Formula; Symmetry; Functional; Volume per atom [A^3/atom]; experiment
InScAc2O6; P21/c; r²SCAN; 14; -
XeF2; I4/mmm; r²SCAN+rVV10; 20; -
H3OVF6; P-1; r²SCAN+rVV10; 10; -
Rb2Li2PaSe4; C2/m; r²SCAN+rVV10; 28; -
FeB2; P63/mmc; r²SCAN; 8; FeB2 (P6/mmm): volume = 8.12 Å³/atom (diffraction)
V2TlCsBr8; R-3; r²SCAN+U+rVV10; 36; -
ordered YTe0.5Se0.5; P63/mmc; r²SCAN+rVV10; 26; -
SnIn5Pd6; Cmmm; r²SCAN; 18; -
CaLaCuTeS2; Cmcm; r²SCAN+rVV10; 26; -
C8H10O4; P-1; r²SCAN+rVV10; 9; volume = 9.46 Å³/atom (213 K, diffraction)
Pb3Br5Cl; C2/m; r²SCAN+rVV10; 37; -
CoYBa2O5; P21; r²SCAN+U; 16; -
PrLi3As2; P-3m1; r²SCAN; 19; -
URb5Te5; C2/m; r²SCAN+rVV10; 46; -
TiMn2Na2S6; C2/m; r²SCAN; 20; -
AlNiScN; P4/nmm; r²SCAN; 13; -